wurtzite indium monophosphide (space group P6_3mc), In_P (q = 0) defect, 36-atom simulation cell; DFT (PBE); mean outward shift of the defect site's first shell of neighbours: 0.178 Å; largest shift of a host atom: 0.218 Å
Al1 Ga3 In2 N10 Sc4 (space group Cm); SevenNet-l3i5 (machine-learned potential); formation energy: -0.81 eV/atom
Co1 Ni3 Si8 (space group Cmmm), Au_Ni defect (site 1 of 2), 1 out of 6; optB88-vdW; density of states within about 0.4 eV of the Fermi level: 0.284 states/eV per atom
Na6ZnSe4 (space group P63mc); r2SCAN meta-GGA; formation energy: -1.22 eV/atom
Al3 Ga1 (space group P2_1/m), (100) face, thickness t = 19.9 Å; PET-OMat-S (machine-learned potential); surface energy: 0.62 J/m2
WMo2S3Se3 (space group Cm), sheet, 1 layer; MACE-MPA-0+D3(BJ) (machine-learned potential); cleavage energy: 0.53 J/m2
TiNbAlC (space group P63mc), (11-20) surface, 7.7 Å film; PET-MAD-S 1.6 (machine-learned potential); surface energy: 2.71 J/m2
Au1 Cu1 Sb2 (space group P-3m1), (10-10) face, thickness t = 3.8 Å; DFT (PBE); work function: 4.07 eV
NbWTe4 (space group P-6m2), neutral W-on-Te antisite (next to 3 W), 24-atom cell, from the pure elements; DFT-LDA (remark: doubtful: it includes the strain energy of another functional's geometry); formation energy: 4.24 eV
C1 Hf2 N1 (space group P4/mmm); PET-OMAD-S (machine-learned potential); volume: 11.8 Å³/atom
Pt3 S1 Se5 (space group Cm), nanosheet, 1-layer-thick film; PBE+D3(BJ); formation energy: -0.23 eV/atom
InGaAl4B2P8 (space group Pm); DFT (PBEsol); mean electron effective mass: 0.35 m_e
PbS (space group P63mc); DFT (PBEsol); volume: 26.2 Å³/atom; vs measured: PbS (Fm-3m): volume 25.86 Å³/atom (120 K, diffraction)
N2 Ta1 V1 (space group P-6m2); MACE-MPA-0 (machine-learned potential); bulk modulus: 256 GPa
scandium monophosphide (space group P6_3/mmc); DFT (PBEsol); volume: 18.4 Å³/atom; vs measured: ScP (Fm-3m): volume 18.74 Å³/atom (diffraction)
Hf1 Si4 Ti1 (space group Amm2), (010) face, thickness t = 3.6 Å; r2SCAN meta-GGA; density of states within about 0.2 eV of the Fermi level: 0.949 states/eV per atom
CuPt-ordered In2AsSb, (11-20) face, thickness t = 6.7 Å; DFT (PBEsol); ionization energy: 4.75 eV
Co3 Fe2 Ni3 (space group P-4m2), Al_Co defect (next to 4 Co, 4 Fe and 4 Ni), 16.7% Al doping; DFT (PBEsol); density of states within about 0.4 eV of the Fermi level: 0.926 states/eV per atom; spin polarisation near the Fermi level: -45.65 %; net spin moment of the cell: 21.02 μB; largest spin moment on one atom: 2.695 μB
Ag1 In3 Ni1 (space group P3m1), (11-20) face, thickness t = 4.6 Å; DFT (PBEsol); work function: 4.21 eV
FeCo3Pd2 (space group P3m1); PET-OMat-S (machine-learned potential); formation energy: 0.06 eV/atom
S1 Se1 Sn2 (space group R-3m), (11-20) face, thickness t = 8.3 Å; DFT (PBEsol); surface energy: 0.28 J/m2
Al3 As2 P1 (space group Cc), V_Al (q = 0) defect (site 2 of 3), 36-atom cell, μi = μi(pure element); MACE-MPA-0 (machine-learned potential); formation energy: 3.62 eV
Mg2 Pt1 Si1 (space group P6_3/mmc), Pt_Si (q = 0) defect, 32-atom simulation cell; DFT (PBEsol); density of states within about 0.4 eV of the Fermi level: 0.188 states/eV per atom
C1 Ge3 (space group P-3m1), Sb_Ge defect (next to 4 Ge), 1 out of 24; GFN1-xTB (tight binding); density of states within about 0.4 eV of the Fermi level: 0.148 states/eV per atom